First-principles data

Compound, Symmetry, Theory, Remark, Mean atomic volume [Å³ per atom], experimental value
MnFeCo, "P3m1, No. 156", PET-OMat-S (machine-learned potential), -, 10, -
Sc3CoC4, "Immm, No. 71", DFT-PBEsol, -, 11, "volume = 11.11 Å³/atom (293 K, diffraction)"
PtSi4, "P4/nbm, No. 125", DFT-PBE, -, 15, -
GaAl2PAs2, "P3m1, No. 156", PET-MAD-S 1.6 (machine-learned potential), -, 22, -
Li2Ag2Cl3Br, "R3m, No. 160", PET-OMat-S (machine-learned potential), -, 21, -
ZrMoSe2Te2, "Pm, No. 6", r2SCAN+rVV10, -, 25, -
Y2Ga2AlInN6, P1, revPBE, -, 14, -
CaCl2, Fm-3m, rev-vdW-DF2, -, 25, CaCl2 (Pnnm): volume = 28.09 Å³/atom (diffraction)
WN, P63/mmc, DFT-PBEsol, -, 10, WN (P-6m2): volume = 10.23 Å³/atom (diffraction)
Ga2AlP3, "I-4m2, No. 119", AM05, -, 21, -
Cs2SnF6, "P-3m1, No. 164", PET-MAD-S 1.6 (machine-learned potential), -, 19, -
ordered Sn0.125Si0.375Ge0.5, "P-43m, No. 215", DFT-PBEsol, -, 23, -
TeSe2, "C2, No. 5", PBE+D3(BJ), doubtful: it relaxed to a cell whose proportions differ from the given one's by over 8%, 26, -
YNbO4, "P21, No. 4", DFT-PBEsol, -, 12, YNbO4 (C2/c): volume = 12.22 Å³/atom (diffraction)
ordered Sn0.3Ge0.4Si0.3, "Cm, No. 8", DFT-PBEsol, -, 25, -
Sn3SiGe2C2, "Cmm2, No. 35", optB88-vdW, -, 21, -
wurtzite InP, -, DFT-PBE, -, 27, InP (F-43m): volume = 25.41 Å³/atom (diffraction)
ordered Hf0.5Zr0.5O2, "P21/m, No. 11", SevenNet-l3i5 (machine-learned potential), -, 12, -
CuNiSe2, P3m1, DFT-PBEsol, -, 18, -
Al3BN4, "Cm, No. 8", DFT-PBEsol, -, 9, -
Al2CO, "R3m, No. 160", DFT-PBEsol, -, 11, -
CuPt-ordered GaAlAs2, R3m, PET-MAD-S 1.6 (machine-learned potential), -, 23, -
A-type Lu2O3, P-3m1, DFT-PBEsol, -, 13, Lu2O3 (I213): volume = 13.94 Å³/atom (diffraction)
TlGaSe2, I4/mcm, DFT-r2SCAN, -, 27, volume = 26.01 Å³/atom (diffraction)
B1 BaS, -, DFT-r2SCAN, -, 33, volume = 32.58 Å³/atom (diffraction)
AlIn2Ga2P3As2, "Cm, No. 8", GFN1-xTB (tight binding), -, 23, -
In3NPAs, "P3m1, No. 156", DFT-r2SCAN, -, 23, -
MgCoO2, "Pmn21, No. 31", DFT-PBE, not the ground state, 12, -
NaFeAs, "P4/nmm, No. 129", DFT (LDA), -, 16, -
W, Im-3m, PET-MAD-S 1.6 (machine-learned potential), -, 16, volume = 15.85 Å³/atom (diffraction)
InAlZnO4, Cm, DFT-PBE, -, 12, -
TiTaSi4, Amm2, DFT-r2SCAN, -, 14, -